Calculated properties

DFT (PBE) predicts that orthorhombic Ca2Rh5B4 [#69] has a bulk modulus of 159 GPa.
DFT (PBE) gives cubic LiCoAl2 [#225] a volumetric mass density of 3.96 g/cm3, an E_hull (compound itself excluded from the hull) of 21 meV atom⁻¹, a cohesive energy of 3.75 eV/atom and a total DOS at the Fermi energy of 0.56 per eV per atom.
r2SCAN+U gives HgNiF6 [R-3] a volumetric mass density of 6.16 g/cm3 and an E_hull (compound itself excluded from the hull) of -43 meV atom⁻¹.
r2SCAN+U predicts that orthorhombic MnO (manganese monoxide) [#38] has a largest site-resolved magnetic moment of 4.19 Bohr magnetons, a magnetisation μ0M of 0.00 T and a FM stabilisation energy against the most favourable competing order of -141 meV per magnetic atom. In experiments on MnO (Fm-3m), the ordered moment is 4.61 μB (for Mn, at 2 K, by neutron diffraction, on a powder).